| Crystal | Symmetry | observed | Functional | Result |
|---|---|---|---|---|
| FeGa3 | P42/mnm | formation enthalpy = -99.2 kJ/mol (powder, 298 K, direct synthesis calorimetry) | DFT (r2SCAN) | formation energy -0.10 eV/atom |
| Cd2OS | P3m1, trigonal | - | DFT (LDA) | lowest optical phonon at the zone centre (negative if imaginary) 36.84 cm⁻¹ |
| TaV2MoC4 | Pmm2, orthorhombic | - | DFT (r2SCAN) | formation energy -0.44 eV/atom |
| ScLuGe2O7 | C2, monoclinic | - | AM05 | computed smallest direct gap 4.130 eV |